Simulation summary

DFT-LDA gives monoclinic ZrPtS4 (zirconium platinum sulfide) (space group #10) (+1.5% uniaxial strain along [010]) a hole conductivity effective mass (directional harmonic mean) of 0.472 m0.
r²SCAN predicts that HfSiO4 (space group F-43m) has an electron effective mass of 0.64 m0.
PET-MAD-S 1.6 (machine-learned potential) gives trigonal Mo2SeTe3 (space group #156) (P3m1 order with 20% unlike pairs) (remark: doubtful: it includes the strain energy of another functional's geometry) an E − E(P-3m1 order, 20% unlike pairs) of 0.966 meV atom⁻¹.
PBE+U gives cubic Ag3NiF6 (silver nickel fluoride) (space group #225) a formation energy of -1.53 eV atom⁻¹.
GGA-PBEsol predicts that orthorhombic iron monoboride (space group #62) has a first-shell Fe bond distance (max.) of 2.128 angstrom.
BLYP+U gives monoclinic Cu2Al2Se3Te (space group #5) an atomic volume of 25.4 Å3/atom.
When unstrained ScAlO3 (Pnma) is measured, the volume is 9.30 Å³/atom (293 K, diffraction). rigid-ion Morse (force field) gives ScAlO3 (space group C2/m) (-1% uniaxial strain along [010]) an atomic volume of 10.4 Å3/atom.
GFN1-xTB (tight binding) predicts that orthorhombic WMo2ReS8 (tungsten molybdenum rhenium sulfide) (space group #44) (+2.4% biaxial strain in the (010) plane, other dimensions held) (remark: doubtful: it relaxed to a cell whose proportions differ from the given one's by over 8%) has a DOS within ~0.4 eV of EF of 0.230 states/eV per atom, a strain energy per atom of 11.24 meV atom⁻¹ and an average of the two in-plane principal stresses (tension taken as positive) of 4.210 GPa.
GGA-PBE predicts that hexagonal Mn6SnBi intermetallic (space group #187) (-3% biaxial strain in the (11-20) plane) has a magnetic moment per atom of 1.23 Bohr magnetons per atom.
GGA-PBEsol predicts that trigonal GaAlNAs (space group #156) (on the lattice of GaAlNP) has a DOS within ~0.2 eV of EF of 0.069 states/eV per atom.
GGA-PBE gives orthorhombic BaSrZrTiO6 (space group #47) an electron effective mass of 0.63 m0.
Measurements on unstrained GaP0.5As0.5 (alloy, F-43m) find a band gap of 2.05 eV. GW (G0W0@PBE) gives CuAu-ordered Ga2PAs (+0.5% biaxial strain in the (001) plane) a calculated electronic band gap of 1.24 eV.